Simulation summary

[PBEsol] ScGaAl₂N₄ (Pm), neutral point defect V_Al (site 2 of 2), simulation box of 32 atoms: total spin magnetic moment of the cell = 3 μB, maximum site-projected spin moment = 0.514 μB
[PET-OMat-S (machine-learned potential)] CoPt₂Ni₃ (C2/m): bulk elastic modulus = 207 GPa
[PBE] Fe₃Ni₂(0001) surface (R-3m), thickness t = 4.1 Å: avg. NN distance rNN = 2.351 Å, geometric slab thickness excluding atomic radii = 2.756 Å, shortest interatomic distance = 2.310 Å
[PBE] Mg4SnSiO8 (F-43m): heat of formation = -2.52 eV per atom
[PBEsol] Ti₃Mo₅N₈ (Pmm2): density of states within about 0.4 eV of the Fermi energy = 0.324 states/eV per atom
[rev-vdW-DF2] Ti₃TaAl₈ (Imm2), neutral point defect V_Ti (site 3 of 3), simulation box of 24 atoms: density of states within about 0.4 eV of the Fermi energy = 0.438 states/eV per atom
[BLYP] Ru, thin (0001)-oriented layer, ~11 Å thick: workfunction = 4.65 eV
[LDA] ordered Sn₀.₅Ge₀.₅(110) surface (F-43m), 8.6 Å thick hydrogen-passivated film (remark: doubtful: it includes the strain energy of another functional's geometry): surface formation energy with respect to the bulk and H₂ molecules = 0.371 J/m²
[PBEsol] InGaNSb (R3m), (11-20) surface, 5.8 Å film (remark: doubtful): workfunction = 4.68 eV
[r²SCAN] K₄ZnAs₂(11-20) surface (R-3m), thickness t = 14.2 Å: ionisation energy = 2.93 eV
[PBE] ordered Ta₀.₅Nb₀.₅N(100) surface (Imm2), thickness t = 7.4 Å: avg. NN distance rNN = 2.148 Å, geometric slab thickness excluding atomic radii = 5.768 Å, shortest interatomic distance = 2.051 Å
[PBEsol] C49 HfSi2 (Cmcm), (001) surface, 3.6 Å film: workfunction = 4.30 eV [observed: HfSi2 (Cmcm): work function = 4.51 eV (298 K)]
[HSE06@PBE] BiSbTe3 (R3m), sheet, 2 layers: calculated energy gap = 0.69 eV
[PBEsol] wurtzite MgSe (P6₃mc), neutral point defect Mgᵢ, 36-atom supercell, Mg-rich conditions: formation energy = 2.51 eV
[PBEsol+D3] ordered GeS₁.₇₅Se₀.₂₅ (P3m1), point defect P_S (site 2 of 7), doped with 3.57% phosphorus (remark: doubtful): total spin magnetic moment of the cell = 0.169 μB, maximum site-projected spin moment = 0.088 μB
[r²SCAN] Zn2PBr (P3m1), As substituting for P, 1 in 9: lattice parameter a = 3.996 Å, length of lattice vector c = 6.989 Å, mean distance between the dopant and its 4 nearest neighbours = 2.372 Å, per-atom volume change ΔV/V0 = 0.773 %
[PBEsol] TaW₂C₃(11-20) surface (P-6m2), thickness t = 8.8 Å: density of states within about 0.2 eV of the Fermi energy = 0.523 states/eV per atom
[PET-OMat-S (machine-learned potential)] ordered PtGe₀.₅Si₀.₅ (P2₁/m): bulk elastic modulus = 154 GPa
[PBE] Cd3SSeTe (P3m1), (11-20) surface, 6.5 Å film: conduction band minimum below the vacuum level = 3.94 eV
[PBEsol] K4Ag2SbAs (Amm2): directionally averaged hole effective mass (harmonic mean) = 1.418 mₑ
[vdW-DF2] Sr, (10-10) film, about 7 Å thick: density of states within about 0.2 eV of the Fermi energy = 0.799 states/eV per atom
[LDA] ordered GaTe₀.₅Se₀.₅ (Cm), two-dimensional crystal, 2 ML: calculated energy gap = 1.43 eV [observed: GaTe0.5Se0.5 (alloy, monoclinic, C2/m): band gap = 1.8 eV (nanostructure, photoluminescence)]
[PBE+D3(BJ)] WTe₂ (Pmn2₁): density of states within about 0.4 eV of the Fermi energy = 0.295 states/eV per atom
[PBEsol] Fe₄Ni, thin (100)-oriented layer, thickness ≈ 12 Å, indexed as {211} in the underlying cubic cell: lattice parameter a = 2.413 Å, unit-cell edge length b = 3.956 Å, avg. NN distance rNN = 2.380 Å, thickness d from the bottommost to the topmost atom = 10.22 Å
[r²SCAN] BaSr₅GaBiO₂ (P4/mmm) (remark: doubtful: the cell and its end members may not have kept one structure): formation energy referenced to the P4/mmm phases of Ba₆GaBiO₂ and Sr₆GaBiO₂ = 16.36 meV per atom
[PBEsol] L10 PdPt, neutral point defect Oᵢ, 32-atom supercell, Pt-rich conditions: formation energy = 1.37 eV
[PBE] SnGe₂Te₃(010) surface (Cm), thickness t = 4.3 Å: surface energy = 0.16 J/m²
[HSE06@PBE] PbF₄ (I4/mmm): calculated energy gap = 3.89 eV
[GLLB-SC] wurtzite GaAs(10-10) surface, thickness t = 10.4 Å: calculated energy gap = 1.73 eV [observed: bulk GaAs (cubic, F-43m): band gap = 1.42 eV (direct)]
[vdW-DF2] cubic BaZrO3 (Pm-3m), Bi substituting for Zr, 1 in 8 (remark: doubtful): total spin magnetic moment of the cell = 0.407 μB, maximum site-projected spin moment = 0.071 μB
[PBEsol] ordered Mg₀.₇₅Zn₀.₂₅O (P4/mmm): volume per atom = 9.4 Å3/atom
[PBE0@PBE] ordered Mg₀.₅Zn₀.₅O(11-20) surface (R-3m), thickness t = 7.5 Å: conduction band minimum below the vacuum level = 3.15 eV